Simulation summary

| Formula | Symmetry | System | experiment | Method | Cell volume per atom [Å^3/atom] |
|---|---|---|---|---|---|
| orthorhombic CdSbSnBr | Pmmn, no. 59 | uniaxial strain ε = +1.5% along [010] | - | DFT (PBEsol) | 27.4 |
| V2Al5 | P4/mbm | - | - | DFT (PBEsol) | 15.5 |
| chalcopyrite-type NaPN$_2$ | - | - | volume 10.78 Å³/atom (diffraction) | PET-OMAD-S (machine-learned potential) | 10.8 |
| CuPtSb | F-43m | - | - | DFT (PBE) | 19.4 |
| hexagonal WSnS$_4$ | P$\bar{6}$m2, no. 187 | - | - | r²SCAN+rVV10 | 20.1 |
| Ruddlesden-Popper Sr2HfO4 | I4/mmm | -2% uniaxial strain along [100] | - | PET-OMAD-S (machine-learned potential) | 14.8 |
| wurtzite SiGe | - | uniaxial strain ε = +2.4% along [11$\bar{2}$0] | - | BLYP | 23.6 |
| lithium formate monohydrate (LiCH$_3$O$_3$) | - | biaxially strained by -1.5% in the (001) plane | - | r²SCAN+rVV10 | 9.0 |
| InGaAlN3 | Cm | -1.2% uniaxial strain along [100] | - | PET-MAD-S 1.6 (machine-learned potential) | 12.2 |
| orthorhombic In$_2$CuAgNi$_2$ | Amm2, no. 38 | - | - | DFT (PBEsol) | 17.0 |
| orthorhombic Ti$_2$HfPb$_3$O$_9$ | Cmmm, no. 65 | - | - | DFT (PBEsol) | 12.7 |
| cubic CdAg | Pm$\bar{3}$m, no. 221 | - | volume 18.46 Å³/atom (diffraction) | SevenNet-l3i5 (machine-learned potential) | 19.6 |
| YbO | Fm-3m | - | volume 14.35 Å³/atom (diffraction) | r2SCAN meta-GGA | 13.6 |
| trigonal YLa$_3$O$_6$ | P3m1, no. 156 | uniaxial strain ε = -3% along [1$\bar{1}$00] | - | MACE-MPA-0 (machine-learned potential) | 15.9 |
| HfVO4 | P-4m2 | - | - | SevenNet-l3i5 (machine-learned potential) | 10.7 |
| orthorhombic Ga$_2$WB$_2$ | Imm2, no. 44 | biaxially strained by -1.6% in the (100) plane | - | DFT (PBE) | 12.6 |